DFT results

* MnFe2Ga3 (P4/mmm): r²SCAN bulk modulus 123 GPa
* Th2NiC (Cmcm): r²SCAN shear modulus 42 GPa, Young's modulus 113 GPa
* Zn$_5$In$_2$Te$_8$ (I$\bar{4}$m2), (100) surface plane: r2SCAN+rVV10 ionization energy 5.41 eV
* Cu3Be (P4/mmm), (110) surface: r²SCAN work function 4.76 eV
* BaB$_2$O$_4$ (barium borate) (R3c): HSE calculated least direct gap 6.68 eV
* MoP (molybdenum phosphide) (P$\bar{6}$m2): r²SCAN shear modulus 146.3 GPa, Young's modulus 362 GPa
* FeIr4 (I4/m), (231) surface: r²SCAN work function 4.96 eV
* DyAg2Al2 (P4/nmm), (112) surface: r²SCAN work function 4.10 eV
* LiLa4NiO8 (Cmmm): HSE calculated least direct gap 3.73 eV, density 6.92 g/cm³, energy above competing phases -19 meV/atom
* Mn$_2$AlSi (I4/mmm), (100) surface plane: r²SCAN surface energy 1.48 J/m2
* calcite-type InBO3 (R-3c): r2SCAN+rVV10 volume 10.4 Å³/atom; vs experiment: volume 10.36 Å³/atom (296 K, diffraction)
* Rh3In (Pm-3m): r²SCAN density 11.66 g/cm³, cohesive energy 4.85 eV/atom, states at Fermi level 0.994 per eV per atom
* monoclinic digallium triselenide: HSEsol calculated least direct gap 2.10 eV, calculated band gap with spin-orbit coupling 2.03 eV, density 5.14 g/cm³, energy above competing phases -19 meV/atom; vs experiment: band gap 1.98 eV (β, 300 K, electrical), band gap 1.98 eV (β, 300 K, indirect, optical absorption)
* Bi$_2$Sn$_2$Te$_2$S$_3$ (P$\bar{3}$m1): r2SCAN+rVV10 shear modulus 22 GPa, Young's modulus 55 GPa
* CaRh$_3$B$_2$ (P6/mmm), (11$\bar{2}$1) surface plane: r²SCAN work function 3.65 eV
* fluoborite (Mg$_3$(BO$_3$)F$_3$): r²SCAN density 3.02 g/cm³, energy above competing phases -21 meV/atom, cohesive energy 5.59 eV/atom; vs experiment: density 2.98 g/cm³ (fluoborite, natural mineral)